{"compound": "CsRbGe₂Br₆", "space_group": "Fm3̄m, no. 225", "method": "HSEsol", "E_form [eV atom⁻¹]": -1.16}
{"compound": "K₃Fe₂F₇", "space_group": "I4/mmm, no. 139", "method": "r²SCAN", "E_form [eV atom⁻¹]": -2.73}
{"compound": "PdGa", "space_group": "Pm-3m", "method": "GGA-PBE", "E_form [eV atom⁻¹]": -0.56, "experimental value": "PdGa (P213): formation enthalpy -143.2 kJ/mol, or -0.7421 eV/atom (powder, direct synthesis calorimetry)"}
{"compound": "SnGeSe₂", "space_group": "R3̄m, no. 166", "method": "GGA-PBE", "E_form [eV atom⁻¹]": -0.31}
{"compound": "Pd₂Ga", "space_group": "P6/mmm, no. 191", "method": "r²SCAN", "E_form [eV atom⁻¹]": -0.20, "experimental value": "Pd2Ga (Pnma): formation enthalpy -193 kJ/mol (give or take 0.021, by high-temperature direct synthesis calorimetry)"}
{"compound": "TlPrHgTe3", "space_group": "P63mc", "method": "r²SCAN+rVV10", "E_form [eV atom⁻¹]": -0.86}
{"compound": "Mg₂Ru₃Ir₂Si₃", "space_group": "R3̄m, no. 166", "method": "r²SCAN", "E_form [eV atom⁻¹]": -0.59}
{"compound": "Ra₂BiCoO₆", "space_group": "C2/m, no. 12", "method": "r²SCAN+U", "E_form [eV atom⁻¹]": -1.91}
{"compound": "Li₄Sb₂S₅", "space_group": "C2/m, no. 12", "method": "r²SCAN", "E_form [eV atom⁻¹]": -0.94}
{"compound": "Sr₃Os₂Tc₂O₁₂", "space_group": "Cm, no. 8", "method": "r²SCAN", "E_form [eV atom⁻¹]": -2.03}
{"compound": "V₅C₃As₂", "space_group": "R3̄m, no. 166", "method": "GGA-PBE", "E_form [eV atom⁻¹]": -0.51}
{"compound": "PbTa₂O₆", "space_group": "Cmm2, no. 35", "method": "r²SCAN", "E_form [eV atom⁻¹]": -2.72}
{"compound": "Na₂LaAuO₃", "space_group": "P4/mmm, no. 123", "method": "r²SCAN+rVV10", "E_form [eV atom⁻¹]": -2.06}
{"compound": "Ga₂Al₄O₉", "space_group": "P3̄c1, no. 165", "method": "r²SCAN", "E_form [eV atom⁻¹]": -2.88}
{"compound": "L21 Fe2CrGa", "space_group": "Fm-3m", "method": "GGA-PBEsol", "E_form [eV atom⁻¹]": -0.07}
{"compound": "Li3NbO4", "space_group": "P21/m", "method": "r²SCAN", "E_form [eV atom⁻¹]": -2.60}
{"compound": "hexagonal Ge₂Sb₂Te₅", "space_group": "P3̄m1, no. 164", "method": "rev-vdW-DF2", "E_form [eV atom⁻¹]": -0.09, "experimental value": "formation enthalpy -96.16 kJ/mol (layered tetradymite-like, 298 K, silver-saturated, extrapolated from 455-505 K, EMF of galvanic cells)"}
{"compound": "Sr₂HoNbO₆", "space_group": "I4/m, no. 87", "method": "r²SCAN", "E_form [eV atom⁻¹]": -3.40}
{"compound": "ScTa₃Os₂Pt₂", "space_group": "P4/mmm, no. 123", "method": "GGA-PBE", "E_form [eV atom⁻¹]": -0.53}
{"compound": "Ta₃Os₂C₃", "space_group": "I4/mmm, no. 139", "system": "treated as non-magnetic", "method": "r²SCAN", "E_form [eV atom⁻¹]": -0.40}
{"compound": "NbAg", "space_group": "P4/nmm, no. 129", "method": "r²SCAN", "E_form [eV atom⁻¹]": 0.26}
{"compound": "Pt₂P", "space_group": "I4/mmm, no. 139", "method": "GGA-PBE", "E_form [eV atom⁻¹]": -0.27}
{"compound": "Cu₃UO₆", "space_group": "R3̄, no. 148", "method": "r²SCAN+U", "E_form [eV atom⁻¹]": -1.55}
{"compound": "MoF₃", "space_group": "R3̄, no. 148", "method": "r²SCAN+U", "E_form [eV atom⁻¹]": -2.68}